Q: What does r²SCAN give for BaAg(SO$_4$)$_2$ (C2/m)?
A: The bulk modulus B$_0$ is 44 GPa.

Task: estimate the r²SCAN result for CaPuIrO$_6$ (P$\bar{3}$1c).
Answer: formation energy per atom -2.23 eV atom⁻¹

Q: What does r²SCAN give for CuF$_3$ (Im$\bar{3}$)?
A: The minimum copper–fluorine bond distance d$_{min}$ is 1.87 Å.

Task: estimate the r²SCAN+rVV10 shifted to the HSE06 gap result for SrMgCl$_4$ (I4$_1$/a).
Answer: absorption threshold for vertical transitions at α = 1 μm⁻¹ 6.75 eV, calculated onset–gap separation (E$_{onset}$ − E$_{gap}$) 0.04 eV, absorption threshold for vertical transitions at α = 10 μm⁻¹ 7.51 eV, direct absorption coefficient at 589 nm 0.00 per μm and ideal PCE at 0.5 μm absorber thickness (direct transitions only) 0.0 %

Q: What does r²SCAN give for RuPt4 (I4/m)?
A: The ruthenium 4d occupation number per atom is 7.2, the occupied Ru 4d band centre relative to E$_F$ is -2.89 eV, the platinum 5d occupation number per atom is 8.9 and the occupied Pt 5d band centre relative to E$_F$ is -3.72 eV.

Q: What does r²SCAN give for CuAuBe$_4$ (F$\bar{4}$3m)?
A: The cell volume per atom is 9.8 Å3/atom.

Task: estimate the r²SCAN+rVV10 result for KMgAsO$_4$·6H$_2$O (Pmn2$_1$).
Answer: minimum hydrogen–oxygen bond distance d$_{min}$ 0.97 Å, minimum arsenic–oxygen bond distance d$_{min}$ 1.69 Å, minimum magnesium–oxygen bond distance d$_{min}$ 2.06 Å and minimum potassium–oxygen bond distance d$_{min}$ 2.80 Å

Task: estimate the r²SCAN result for TiRhIrGa (F$\bar{4}$3m).
Answer: interband imaginary permittivity ε″ at 0.5 eV 42, interband imaginary permittivity ε″ at 0.75 eV 32, interband imaginary permittivity ε″ at 1 eV 22, interband imaginary permittivity ε″ at 1.25 eV 13, interband imaginary permittivity ε″ at 1.5 eV 12 and interband imaginary permittivity ε″ at 2 eV 22

In the lab, URhAl (P-62m) shows a volume of 18.79 Å³/atom (diffraction).
Q: What does r²SCAN give for URhAl (P-62m)?
A: The cell volume per atom is 18.9 Å3/atom.

Task: estimate the r²SCAN+rVV10 result for Li3BiBr6 (C2).
Answer: cell volume per atom 26.2 Å3/atom

Q: What does r²SCAN with spin–orbit coupling give for KTlGeO$_4$ (P2$_1$/m)?
A: The magnitude of the valence-band spin splitting is 0.00 meV, the valence-band spin-splitting constant is 0.00 eV Å, the spin-orbit-induced spin splitting in the conduction band is 0.00 meV and the spin-splitting coefficient α$_{CB}$ is 0.00 eV Å.

Q: What does r²SCAN+rVV10 give for C$_9$H$_{15}$NO (P2$_1$)?
A: The energy spacing of the two uppermost valence bands is 0.02 eV.

Q: What does HSE06 give for NiInTiS$_3$ (P2$_1$/m)?
A: The calculated min. direct gap is 0.16 eV.

Q: What does r²SCAN+U give for CrPaSb$_2$O$_8$ (Cmmm)?
A: The minimum chromium–oxygen bond distance d$_{min}$ is 2.04 Å, the minimum antimony–oxygen bond distance d$_{min}$ is 2.08 Å and the minimum protactinium–oxygen bond distance d$_{min}$ is 2.17 Å.

Task: estimate the r²SCAN+rVV10 result for Gd(NO$_3$)(OH)$_2$ (P2$_1$).
Answer: C46 2.6 GPa

Task: estimate the r²SCAN shifted to the HSE06 gap result for SrSbO$_3$ (P2$_1$/c).
Answer: n (λ = 589 nm, E nearly ⊥ ab) 2.43, index of refraction for b-polarized light (589 nm) 2.45 and refractive index n at 7° from [100] (λ = 589 nm) 2.46

Task: estimate the HSE06 result for Na$_2$UTiSe$_4$ (P2/m).
Answer: calculated min. direct gap 1.14 eV

Task: estimate the r²SCAN result for SrLuIO6 (P-31c).
Answer: electron effective mass 0.68 m_e

Task: estimate the r²SCAN+U result for Mn2FeF6 (P42/mnm).
Answer: dE_g/dP 9.9 meV/GPa, calculated dE_g/d ln V -0.97 eV, calculated a$_V$ (lowest direct gap) -1.16 eV, d ln μ/d ln V of the magnetic moment μ 0.06 and modulus of hydrostatic compression 98.3 GPa

Task: estimate the HSE06 result for Be(BH$_4$)$_2$ (C2/c).
Answer: calculated min. direct gap 7.98 eV and calculated E$_g$^SOC 7.74 eV

Q: What does r²SCAN give for Ti$_4$SnSe$_8$ (R$\bar{3}$m)?
A: The d ln μ/d ln V of the magnetic moment μ is 1.14 and the modulus of hydrostatic compression is 35.2 GPa.

Task: estimate the r²SCAN result for Mg$_8$Ni (I4/mmm).
Answer: interband imaginary permittivity ε″ at 0.5 eV 74, interband imaginary permittivity ε″ at 0.75 eV 47, interband imaginary permittivity ε″ at 1 eV 53, interband imaginary permittivity ε″ at 1.25 eV 57, interband imaginary permittivity ε″ at 1.5 eV 48 and interband imaginary permittivity ε″ at 2 eV 22

Q: What does r²SCAN give for Au$_5$Ge$_2$Sb$_2$ (C2/m)?
A: The average Bader volume per Au atom is 23.7 Å^3, the average Bader volume per Ge atom is 17.7 Å^3 and the average Bader volume per Sb atom is 24.1 Å^3.

Q: What does HSE06 give for Cu$_3$NbTe$_3$S (R3m)?
A: The calculated energy band gap is 1.44 eV.

Task: estimate the r²SCAN result for Sr$_5$Ca$_2$Zn (Pbam).
Answer: unscreened plasma frequency 2.00 eV, rms Fermi velocity ⟨v_F²⟩^(1/2) 3.03 ×10⁵ m/s, ρ$_0$ × λ 41.2 ×10⁻¹⁶ Ω m², ω$_p$,min 1.50 eV, largest principal plasma frequency 2.64 eV and figure of merit ρλ along the optimal transport axis 25.8 ×10⁻¹⁶ Ω m²

Task: estimate the r²SCAN result for Ta10Al6B (P-31m).
Answer: interband imaginary permittivity ε″ at 3 eV 15 and interband imaginary permittivity ε″ at 5 eV 9.0

Task: estimate the r²SCAN result for Pd$_8$Si$_2$As (C2/m).
Answer: interband imaginary permittivity ε″ at 3 eV 12 and interband imaginary permittivity ε″ at 5 eV 6.4

Q: What does r²SCAN give for La$_{11}$Ag$_9$Au$_4$ (Cmmm)?
A: The DOS(E$_F$) (with SOC) is 0.77 per eV per atom.

Q: What does r²SCAN give for SrCaPd$_4$Ge$_2$ (P$\bar{6}$m2)?
A: The main component V$_{zz}$ of the EFG tensor at Sr is -7.59 ×10²¹ V/m², the Sr quadrupolar asymmetry parameter η$_Q$ is 0.00, the abs(C$_Q$) for Sr is 56.0 MHz, the highest nuclear quadrupole resonance frequency of strontium is 9.33 MHz, the main component V$_{zz}$ of the EFG tensor at Ca is -2.62 ×10²¹ V/m² and the Ca quadrupolar asymmetry parameter η$_Q$ is 0.00.

Task: estimate the HSE06 result for La$_3$Cu$_2$AmO$_8$ (P4mm).
Answer: calculated energy band gap 0.00 eV

Task: estimate the r²SCAN result for MgNiIr$_4$Ga$_2$ (P4/mmm).
Answer: resistivity–mean free path product along the worst axis 19.2 ×10⁻¹⁶ Ω m² and transport spin polarization P$_t$ 54 %

Q: What does r²SCAN+rVV10 give for Cs2Hg2CrBr4 (I4/mmm)?
A: The net magnetization is 0.00 Bohr magnetons per atom.